Computed values

PBE+D3 run on cubic Laves phase HfCo₂ finished: net spin moment = 0.3 μ_B/atom
vdW-DF-cx run on vacancy-ordered double perovskite Rb₂TeBr₆ (Fm3̄m, cubic) finished: a-axis length = 10.740 angstrom [lab value: a = 10.713 Å (X-ray diffraction)]
RPBE run on γ-Ni₃₁Si₁₂ finished: B_0 = 185 GPa
HSE06+D3 run on delafossite CuAlO₂ (R3̄m, rhombohedral) finished: a-axis length = 2.821 angstrom, unit-cell parameter c = 16.849 angstrom [lab value: a = 2.86, c = 16.95 Å (delafossite)]
optB86b-vdW run on TmAu₂ (I4/mmm, tetragonal) finished: enthalpy of formation = -0.9 eV per atom
rev-vdW-DF2 run on tetragonal FeTe finished: cell volume per atom = 21 Å³ per atom [lab value: FeTe (P63/mmc): volume = 17.67 Å³/atom (diffraction)]
rev-vdW-DF2 run on Li₂B₄O₇ (I4₁cd, tetragonal) finished: cell volume per atom = 9 Å³ per atom [lab value: volume = 8.89 Å³/atom (diffraction)]
RPBE run on beta-MnS finished: top Γ-point phonon frequency ν_max with the long-range dipole-dipole (LO-TO) correction = 311 1/cm, longitudinal optical phonon frequency at the Γ point = 311 1/cm
BEEF-vdW run on rock-salt EuSe finished: enthalpy of formation = -2.1 eV per atom [lab value: formation enthalpy = -392.5 kJ/mol]
r2SCAN run on Cs₂CO₃ (P2₁/c, monoclinic) finished: cell volume per atom = 22 Å³ per atom [lab value: volume = 21.21 Å³/atom (diffraction)]
PBEsol run on perovskite KNiF₃ (Pm3̄m, cubic) finished: a-axis length = 3.977 angstrom [lab value: a = 4.012 Å (perovskite, cubic or pseudocubic cell)]
RPBE run on olivine-type Mg₂GeSe₄ finished: a-axis length = 13.816 angstrom, b = 8.054 angstrom, unit-cell parameter c = 6.454 angstrom